DFT results

LDA run on Sn3S4Se2 in P-3m1 finished: computed minimum direct band gap = 1.003 eV
MACE-MPA-0 (machine-learned potential) run on Ge4SnSe5 in R-3m finished: Voigt–Reuss–Hill shear modulus = 29.02 GPa, VRH Young's modulus = 74.78 GPa, elastic stiffness constant C11 = 95.84 GPa, elastic stiffness constant C12 = 31.49 GPa, elastic stiffness constant C13 = 48.65 GPa, elastic stiffness constant C33 = 80.91 GPa
PBEsol run on TaVO5 in I4mm (remark: doubtful) finished: ΔH_f = -2.36 eV per atom
PBE run on Hf2SSe2Te in P3m1, shear strain of +1.12% between the [11-20] and [0001] directions (remark: doubtful) finished: density of states N(E) averaged over approximately E_F ± 0.2 eV = 0.142 states/eV per atom
PBEsol run on BaSn2PAs in P4mm, cell parameters taken from BaZn2PAs finished: density of states N(E) averaged over approximately E_F ± 0.2 eV = 0.619 states/eV per atom
PBE run on zinc-blende AlAs in F-43m, +4.5% uniaxial strain along [001], other dimensions held (remark: without LO-TO splitting) finished: highest optical phonon frequency at Γ = 329 cm-1 [observed: unstrained AlAs (zinc blende, F-43m): highest zone-centre phonon 363 cm⁻¹ (Raman)]
LDA run on Ti in Fm-3m (remark: doubtful) finished: polycrystalline transverse sound velocity = 2.470 km s⁻¹, Debye temperature from elastic constants = 328.9 K [observed: Ti (P63/mmc): transverse speed of sound 3.11 km/s (polycrystal, 293 K); Ti (phase not stated): Debye temperature 420 K (mostly from low-temperature calorimetry)]
PBEsol run on Al4P2BiSb in Pmm2, -2.4% uniaxial strain along [010] (remark: without LO-TO splitting) finished: highest optical phonon frequency at Γ = 391 cm-1
PBEsol+U run on YTiO3 in Pm-3m (remark: doubtful: it includes the strain energy of another functional's geometry) finished: relative total energy (R-3c phase taken as zero) = 255.1 meV/atom
PBE run on Sc3AlO6 in R3 finished: ΔH_f = -3.36 eV per atom
r2SCAN+D3(BJ) run on CdSn2ZnO4 in Imm2 finished: unit-cell parameter a = 5.439 Å, unit cell dimension b = 5.602 Å, lattice parameter c = 8.632 Å, calculated density = 6.051 g/cc, mean NN distance = 2.088 Å, minimum first-shell coordination distance d_min of Zn = 2.019 Å
r2SCAN+rVV10 run on ZrCr2N3 in Immm finished: density of states at the Fermi energy = 0.186 states/eV per atom, spin polarisation in the vicinity of the Fermi level = -20.71 %, largest atomic spin magnetic moment = 2.348 Bohr magnetons
PBEsol run on HfZrGe2O8 in P2 finished: average electron effective mass = 0.47 m₀
PBE+U run on Co2TiO5 in Cmcm finished: net magnetization = 0.00 μB/atom
PBEsol run on WMoS4, nanosheet, uniaxial strain of +2% in the sheet plane, transverse to the shortest primitive vector finished: E_strained − E_unstrained = 4.338 meV/atom, uniaxial stress (tension positive) = 2.584 N/m
r2SCAN run on ZnTe in F-43m, +2.4% biaxial strain in the (001) plane finished: average electron effective mass = 0.11 m₀ [observed: unstrained ZnTe (F-43m): electron mass 0.12 m_e (average weighted mass)]
PET-MAD-S 1.6 (machine-learned potential) run on GeCSi6 in Cm, biaxially strained by -3.6% in the (100) plane finished: E_strained − E_unstrained = 31.08 meV/atom, average in-plane stress (σ_xx + σ_yy)/2 (tensile > 0) = -7.797 GPa
PBEsol run on RbKS3 in Cmc2_1, under uniaxial strain of +3% in the [001] direction, other dimensions fixed finished: lowest optical-branch frequency at the BZ center (negative for an imaginary mode) = 48.86 cm-1, average ε_∞ = 4.069, long-wavelength refractive index n_∞ averaged over polarisation directions = 2.017
r2SCAN run on WMoN2 in P3m1, biaxially strained by -0.75% in the (0001) plane finished: computed energy gap = 0.00 eV
PBE run on V6PtSi in Pm-3 finished: computed energy gap = 0.00 eV
SevenNet-0 (machine-learned potential) run on C40 CrSi2, uniaxial strain ∥ [0001]: +2% (remark: without LO-TO splitting) finished: highest optical phonon frequency at Γ = 340 cm-1 [observed: CrSi2 (P6222): highest zone-centre phonon 456 cm⁻¹ (the highest Raman-active mode, at 295 K, by Raman spectroscopy, on a single crystal)]
PBEsol run on YScAl4N6 in Cm, cell parameters taken from YScGa4N6 finished: reciprocal of the direction-averaged inverse hole effective mass = 1.498 m₀
CHGNet 0.3.0 (machine-learned potential) run on Ga3AlN4 in P3m1, shear strain of +2.4% between the [0001] and [1-100] directions finished: E_strained − E_unstrained = 1.263 meV/atom, shearing stress = 1.373 GPa
r2SCAN+rVV10 run on NbMo3N4 in P-3m1 finished: density of states N(E) averaged over approximately E_F ± 0.4 eV = 0.436 states/eV per atom
PBE run on InAl in Pm-3m (remark: doubtful) finished: mean carrier speed at the Fermi energy = 14.13 10⁵ m/s
LDA run on high quartz (SiO2) finished: volume = 13.7 Å³/atom [observed: volume 13.23 Å³/atom (diffraction)]
PBE run on Sn3SiO8 in C2/m (remark: doubtful) finished: average ε_∞ = 4.490, long-wavelength refractive index n_∞ averaged over polarisation directions = 2.119
PBE run on Cs2AgGaCl6 in P-3m1 finished: volume = 32.0 Å³/atom
r2SCAN run on GaAl5P3As3 in P3m1, -2% biaxial strain in the (0001) plane finished: average electron effective mass = 0.32 m₀
r2SCAN+rVV10 run on TiS2 in P6_3/mmc (remark: without LO-TO splitting) finished: highest optical phonon frequency at Γ = 408 cm-1
rSCAN run on TiHfO4 in Cmmm, cell parameters taken from SnHfO4 finished: computed energy gap = 2.28 eV [observed: TiHfO4 (orthorhombic, Pbcn): optical gap 3.42 eV (film, annealed, indirect allowed transition, XPS Hf:Ti 0.38:0.62, optical absorption)]
PBEsol run on Ru2Pt2GeSi3 in Pm (remark: doubtful: it includes the strain energy of another functional's geometry) finished: ΔH_f = -0.65 eV per atom